DFT results

compound, space group, system, functional, result, observed
SrZn2Al6, P4/mmm, "potassium substitutional on strontium, 1 out of 4", GAM, average DOS within approximately ±0.4 eV of the Fermi level 0.418 states/eV per atom, -
AgGaTe2, I-42d, -, HSE12s, theoretical largest eigenvalue gap in the neighborhood of the Fermi level 1.289 eV; theoretical occupied-unoccupied gap 1.289 eV, band gap 1.15 eV
double perovskite MgLa2TiO6, -, "bromine substitutional on oxygen (site 3 of 3), 1 out of 24", r2SCAN meta-GGA, theoretical largest eigenvalue gap in the neighborhood of the Fermi level 3.492 eV; theoretical occupied-unoccupied gap 0.000 eV, -
PdNiCu2, R-3m, "(10-10) surface, film 5.2 angstroms in thickness", SevenNet-l3i5 (machine-learned potential), specific surface energy 1.58 J/m², -